## lonsdaleite (C) (P63/mmc)
PET-OMAD-S (machine-learned potential) results
remark: without LO-TO splitting
top optical phonon: 1281 cm⁻¹
experiment: C (diamond, Fd-3m): highest zone-centre phonon = 1333 cm⁻¹ (single crystal, confocal micro-Raman)

## cubic ruthenium monosilicide (P2_13), fixed CoSi cell
GGA-PBE results
remark: without LO-TO splitting
top optical phonon: 559 cm⁻¹